Computed values

At the DFT-r2SCAN level, RuIr (space group P-3m1) shows a mean density of states in a window of roughly ±0.2 eV centred on EF of 0.812 states/eV per atom, an average Fermi velocity of 5.635 10⁵ m/s, a direction-averaged ωp of 8.186 eV, an ab-plane unscreened plasma frequency of 8.601 eV, a free-carrier plasma energy in the c direction of 7.285 eV and a ρ0λ averaged over transport directions of 5.130 10⁻¹⁶ Ω m².

According to DFT-PBEsol, RhPtNiAl3 (space group P4mm, No. 99) has a room-temperature resistivity of 13 micro-ohm cm.

At the HSE06@PBE level, ordered Mg0.5Zn0.5O (space group P-6m2, No. 187) (uniaxially strained by -2% along [1-100]) shows a calculated Eg (direct) of 3.808 eV. Experimentally, Mg0.5Zn0.5O (alloy, P63mc) has a band gap of 4.5 eV (film).

According to DFT-r2SCAN, anti-CdI2-type Ag2F has a mean density of states in a window of roughly ±0.2 eV centred on EF of 0.113 states/eV per atom, a direction-averaged ωp of 4.772 eV, an ab-plane unscreened plasma frequency of 5.619 eV, a free-carrier plasma energy in the c direction of 2.272 eV, a ρ0λ averaged over transport directions of 23.55 10⁻¹⁶ Ω m² and a basal-plane ρλ of 17.02 10⁻¹⁶ Ω m².